Calculated properties

Measurements on unstrained GeO2 (rutile-type, P42/mnm) find a highest zone-centre phonon of 873 cm⁻¹ (300 K, micro-Raman spectroscopy). DFT-r2SCAN gives beta-cristobalite-type GeO₂ (I4̄2d, No. 122) (+2% biaxial strain in the (001) plane) (remark: without LO-TO splitting) a maximum zone-center phonon frequency (no LO-TO splitting) of 934 cm-1.
r2SCAN+D3(BJ) predicts that Mo₂TiSe₆ (P3m1, No. 156) (remark: without LO-TO splitting) has a maximum zone-center phonon frequency (no LO-TO splitting) of 348 cm-1.
DFT-r2SCAN gives Al₃P₂As (Imm2, No. 44) (at 2 GPa) (remark: without LO-TO splitting) a maximum zone-center phonon frequency (no LO-TO splitting) of 451 cm-1.
DFT-HSE06 predicts that half-Heusler SnAuMg (remark: without LO-TO splitting) has a maximum zone-center phonon frequency (no LO-TO splitting) of 207 cm-1.
Measurements on ScN (Fm-3m) find a highest zone-centre phonon of 340.7 cm⁻¹ (film, spectroscopic ellipsometry). DFT-r2SCAN predicts that rock-salt ScN (Fm-3m) (+3% uniaxial strain along [111]) (remark: without LO-TO splitting) has a maximum zone-center phonon frequency (no LO-TO splitting) of 283 cm-1.
DFT-HSE06 predicts that Zr₂SrKO₆ (P4/mmm, No. 123) (remark: without LO-TO splitting) has a maximum zone-center phonon frequency (no LO-TO splitting) of 760 cm-1.
DFT-r2SCAN predicts that NbAlMg₄O₈ (F4̄3m, No. 216) (remark: without LO-TO splitting) has a maximum zone-center phonon frequency (no LO-TO splitting) of 850 cm-1.
HSE03 predicts that In2GeS (R-3m) (on the lattice of In2SiS) (remark: without LO-TO splitting) has a maximum zone-center phonon frequency (no LO-TO splitting) of 180 cm-1.
DFT-PBEsol predicts that CdHg₃Te₄ (P4̄3m, No. 215) (remark: without LO-TO splitting) has a maximum zone-center phonon frequency (no LO-TO splitting) of 144 cm-1.
DFT-HSE06 gives MgYScPt2 (I-4m2) (+1.5% biaxial strain in the (001) plane, other dimensions held) (remark: without LO-TO splitting) a maximum zone-center phonon frequency (no LO-TO splitting) of 331 cm-1.
DFT-PBEsol predicts that ZrTi₂Sr₃O₉ (P3̄m1, No. 164) (remark: without LO-TO splitting) has a maximum zone-center phonon frequency (no LO-TO splitting) of 845 cm-1.
DFT-PBEsol gives PdRbO₆Br (P312, No. 149) (on the lattice of CsPdO6Br) (remark: without LO-TO splitting) a maximum zone-center phonon frequency (no LO-TO splitting) of 644 cm-1.